Calculated properties

C₈H₂₆Al₂N₄ [P1̄], under an applied pressure of 4.5 GPa; rVV10; effective mass of electrons: 1.44 m_e
LaY₃Ag₄O₄ [I4mm]; hybrid DFT (HSE06); DOS within ~0.4 eV of EF: 0.173 states/eV per atom
Hf₃O [R32]; DFT (PBEsol); theoretical Eg: 0.0 eV
YCoC [P4₂/mmc]; HSE12s (remark: doubtful); second-order elastic constant C44: 43.00 GPa; ν (Hill average): 0.288; longitudinal wave velocity of the polycrystalline aggregate: 6.081 km/s; S-wave velocity of the polycrystalline material: 3.317 km/s; θD from the mean sound velocity: 436.6 K
Ti3Cr5 [Im-3m]; MN15-L (remark: doubtful); magnetic moment: 0.7 μB per atom
Pd2Au8InSn [P-1], -1.5% biaxial strain in the (001) plane; DFT (PBEsol); mean atomic volume: 17 Å^3/atom
silicon diselenide [C2/c]; DFT (PBEsol); mean atomic volume: 25 Å^3/atom; vs observed: SiSe2 (Ibam): volume 28.28 Å³/atom (diffraction)
KCd2Zn2As3 [R-3m]; hybrid DFT (HSE06); theoretical Eg^dir: 0.511 eV